{"formula": "ZnAl2ZrN4", "sg": "Pm", "case": "at 6 GPa", "xc": "HSE06@PBE", "calculated min. direct gap [eV]": 3.969}
{"formula": "ordered In0.5Ga0.25Al0.25As0.75P0.25", "sg": "Cm, No. 8", "case": "+2.4% biaxial strain in the (001) plane", "xc": "r²SCAN", "calculated min. direct gap [eV]": 0.790}
{"formula": "NbSeTe", "case": "sheet, -1% biaxial strain in its plane", "xc": "MACE-MPA-0 (machine-learned potential)", "total energy per atom referenced to zero strain [meV per atom]": 2.244, "avg. in-plane σ_2D (tension > 0) [N/m]": -0.988}
{"formula": "ordered W0.75Mo0.25Se2", "sg": "Pmm2, No. 25", "case": "-3% uniaxial strain along [010]", "xc": "PBE+D3(BJ)", "atomic volume [Å^3/atom]": 19.3}
{"formula": "ordered Zr0.25Hf0.75O2", "sg": "Immm, No. 71", "xc": "PBEsol", "electron effective mass m* [mₑ]": 0.82}
{"formula": "ordered Zr0.25Ti0.75O2", "sg": "P1, No. 1", "case": "-0.5% biaxial strain in the (001) plane", "xc": "PBE", "atomic volume [Å^3/atom]": 12.4}
{"formula": "ordered Ba0.5Sr0.5ZrO3", "sg": "Amm2, No. 38", "xc": "PET-OMat-S+D3(BJ) (machine-learned potential)", "atomic volume [Å^3/atom]": 14.6}
{"formula": "TaNb3N4", "sg": "C2/m", "xc": "MACE-MPA-0 (machine-learned potential)", "compression modulus [GPa]": 274}
{"formula": "Sb2Se2Te", "case": "sheet, +2.25% uniaxial strain in its plane, at right angles to a shortest lattice vector", "xc": "HSE06@PBE", "calculated min. direct gap [eV]": 1.405}
{"formula": "Mg3Cd4S2Se5", "sg": "R3m, No. 160", "xc": "PBE", "hole eff. mass (directional harmonic avg.) [mₑ]": 0.354}
{"formula": "CsH2PO4", "sg": "P2_1/m, No. 11", "case": "+1.12% shear strain between [001] and [010]", "xc": "PBEsol", "calculated min. direct gap [eV]": 5.424}
{"formula": "Co2RuSi", "sg": "Fm-3m, No. 225", "xc": "PBEsol", "total magnetic moment per atom [μB per atom]": 0.97}
{"formula": "Ca2FeNbO6", "sg": "Pmm2, No. 25", "xc": "PBE", "mean density of states in a window of roughly ±0.2 eV centred on E_F [states/eV per atom]": 0.215, "spin polarization around the Fermi energy [%]": -43.19, "largest local magnetic moment (spin contribution) [μ_B]": 3.356}
{"formula": "K2CuF4", "sg": "P21/c", "xc": "PBE", "atomic volume [Å^3/atom]": 17.5, "observed": "K2CuF4 (I4/mmm): volume = 15.64 Å³/atom (diffraction)"}
{"formula": "InAu2Sb", "sg": "P-6m2", "xc": "vdW-DF-cx", "mean density of states in a window of roughly ±0.2 eV centred on E_F [states/eV per atom]": 0.344, "Fermi velocity averaged over the Fermi surface [10⁵ m/s]": 9.694}
{"formula": "ordered W0.5Mo0.5N", "sg": "P3m1, No. 156", "case": "+1.5% uniaxial strain along [0001]", "xc": "r²SCAN", "mean density of states in a window of roughly ±0.2 eV centred on E_F [states/eV per atom]": 0.640, "total energy per atom referenced to zero strain [meV per atom]": 3.754, "applied uniaxial stress (σ > 0 for tension) [GPa]": 7.029}